DFT results

r2SCAN+D3(BJ) predicts that C6H12N2PdS4 (P-1) (-2% biaxial strain in the (100) plane) has a theoretical minimum direct energy gap of 2.458 eV. HSE06 gives Cs2AuBi (Cmcm) (+3% biaxial strain in the (001) plane) a theoretical minimum direct energy gap of 1.258 eV, an E_strained − E_unstrained of 5.253 meV/atom and a mean in-plane stress σ_∥ (positive = tensile) of 0.586 GPa. LDA predicts that tetragonal Ba2ScTaO6 (barium scandium tantalum oxide) (P4/mmm) (-1% uniaxial strain along [001]) has a theoretical minimum direct energy gap of 1.067 eV. In experiments on unstrained Ba2ScTaO6 (Fm-3m), the band gap is 4.66 eV (powder, diffuse reflectance). AM05 predicts that trigonal Se1 Sn3 Te2 (P-3m1) (-1% uniaxial strain along [0001]) has a lowest optical phonon frequency at Γ (imaginary shown as negative) of 19.27 cm⁻¹. r²SCAN gives monoclinic HfSn2TiS8 (hafnium tin titanium sulfide) (C2/m) (+1.2% biaxial strain in the (001) plane) an E_strained − E_unstrained of 1.942 meV/atom and a mean in-plane stress σ_∥ (positive = tensile) of 1.232 GPa. r²SCAN predicts that orthorhombic Br1 Ca1 Cl1 (Cmmm) has a hole effective mass (harmonic mean over directions) of 2.076 m₀. rVV10 predicts that PdSe2 (Pa-3) has a bulk modulus K of 83 GPa. PBEsol gives Ta5W2 (C2/m) a volume per atom of 17 A^3/atom. HSE06 gives cubic NbMoF6 (niobium molybdenum fluoride) (Fm-3m) a net spin moment of 0.1 μ_B/atom. HSE06 gives rhombohedral Sn2Zn5S7 (tin zinc sulfide) (R3m) a ΔE_f of -0.7 eV atom⁻¹. PBEsol gives rhombohedral Cd5 S3 Se1 Te1 (R3m) a volume per atom of 22 A^3/atom. r²SCAN gives rhombohedral Co2PtAl4 intermetallic (R-3m) a ΔE_f of -0.6 eV atom⁻¹. r2SCAN+rVV10 gives monoclinic H2 Mn1 O2 (C2/m) a net spin moment of 0.0 μ_B/atom. SevenNet-0 (machine-learned potential) predicts that MgTlO6Br (P312) has a C44 of 17.73 GPa, a polycrystalline Poisson's ratio ν (Hill average) of 0.372, a longitudinal acoustic velocity (polycrystalline average) of 4.936 km/s, a transverse elastic wave velocity in the polycrystal of 2.226 km/s and a Debye temperature from elastic constants of 322.9 K. HSE06 gives orthorhombic NbMoCo3Al3 intermetallic (Pmm2) a net spin moment of 0.7 μ_B/atom. PBEsol predicts that cubic RbF (rubidium fluoride) (Fm-3m) (on the lattice of CsF) (remark: doubtful) has a hole effective mass (harmonic mean over directions) of 3.259 m₀. vdW-DF-cx gives B2 VRu (Pm-3m) (at 4 GPa) a volume per atom of 13 A^3/atom. When VRu (Pm-3m) at ambient pressure is measured, the volume is 13.50 Å³/atom (diffraction). OFR2 gives tetragonal Na2InAlSe4 (sodium indium aluminum selenide) (I-4) an average electron effective mass of 0.25 m₀. LDA gives a 2D sheet of Bi1 Ge1 Sc1 Te4 (+1.5% biaxial strain in its plane) (remark: doubtful) an E_vac − E_CBM of 5.2 eV. r²SCAN predicts that Ga2Al4P3As3 (Pm) (-1% biaxial strain in the (001) plane) has a volume per atom of 21 A^3/atom. r²SCAN predicts that rhombohedral Y3BiO6 (yttrium bismuth oxide) (R-3) has an average electron effective mass of 2.84 m₀. PBEsol gives tetragonal Ba1 F1 Ga1 O4 Pb2 (I4/mcm) a volume per atom of 15 A^3/atom. r²SCAN predicts that monoclinic Cu4 S1 Sn2 Te5 (Cm) has a volume per atom of 26 A^3/atom. r²SCAN gives tetragonal Fe7Al intermetallic (I4/mmm) (+1.2% biaxial strain in the (001) plane) a DOS within ~0.2 eV of E_F of 0.530 states/eV per atom, a spin polarization around the Fermi energy of -36.37 %, a largest single-site spin moment (m_max) of 2.714 μB, an orbital contribution to the magnetic moment of the most magnetic element of 0.044 μB, an E_strained − E_unstrained of 2.453 meV/atom and a mean in-plane stress σ_∥ (positive = tensile) of 2.629 GPa.